Formula; Space group; Case; observed; Functional; Remark; Result
Zr3PtSe8; P-3m1; at 6 GPa; -; GFN1-xTB (tight binding); doubtful: it relaxed to a cell whose proportions differ from the given one's by over 8%; volume per atom 21 Å3/atom
FePdPt2; #123; +1.5% uniaxial strain along [110], other dimensions held; -; LAK; doubtful; near-E_F spin polarization -54.53 %
FeSi2; #140; -; FeSi2 (Cmce): density 4.9 g/cm³ (300 K); DFT (r2SCAN); not the ground state; "ρ_calc 5.090 g/cm3; ⟨d_NN⟩ 2.392 Å; lattice parameter along the a axis 5.593 Å; length of lattice vector c 4.673 Å; average Fe-site bond length (10 nearest neighbors) 2.403 Å"
AuCaSr3; #221; -; -; vdW-DF-cx; -; "density of electronic states g(E) within roughly 0.2 eV on either side of the Fermi level 0.524 states/eV per atom; G_H 11.59 GPa; polycrystalline Young's modulus (Hill) 30.41 GPa; elastic stiffness constant C11 53.26 GPa; elastic stiffness constant C12 13.85 GPa; elastic stiffness constant C44 8.00 GPa"
Pb5CdS6; C2/m; -; -; DFT (PBEsol); -; volume per atom 25 Å3/atom
AsInS3; #12; -; -; HSE06+D3(BJ); -; calculated E_g^dir 2.006 eV
AuO2Sb; #11; -; -; AM05; -; "directional harmonic mean hole mass ⟨1/m_h*⟩⁻¹ 1.382 m₀; Γ-point frequency of the computational cell's topmost phonon branch 602.2 1/cm"
CoFe2Mn2Ni; #99; on the lattice of Fe2CoPt2Ni; -; DFT (r2SCAN); -; net spin moment 2.6 Bohr magnetons per atom
CsS2Sb; #166; -; -; MACE-MPA-0 (machine-learned potential); -; incompressibility 39 GPa
AgBiBr6Cs2; #225; at 6 GPa; AgBiBr6Cs2 (Fm-3m): smallest direct gap 2.5 eV (film, optical absorption); HSE03; -; calculated E_g^dir 3.027 eV
RbAuS; Cmcm; -; -; DFT (r2SCAN); -; calculated band-gap energy 2.3 eV
ZrIrCoAl; F-43m; -; -; vdW-DF2; -; ΔH_f -0.8 eV atom⁻¹
chalcopyrite As2SnZn; #122; +0.5% biaxial strain in the (001) plane; unstrained As2SnZn (I-42d): band gap 0.7 eV (polycrystal, thermal gap from Arrhenius slope of high-temperature conductivity); DFT-LDA; -; calculated band-gap energy 0.0 eV
InBN2; P-4m2; at 3 GPa; -; DFT (PBEsol); doubtful; static dielectric constant 17
Ag2AuTa3; #12; -; -; hybrid DFT (HSE06); -; "longitudinal wave velocity of the polycrystalline aggregate 4.173 km s⁻¹; transverse wave speed c_T in a polycrystalline solid 2.034 km s⁻¹; Debye temperature from elastic wave velocities 263.0 K"
HfK2PbTe4; #10; -; -; PET-OMAD-S (machine-learned potential); -; minimum optical phonon frequency ω_min at the Γ point (imaginary modes negative) 32.66 1/cm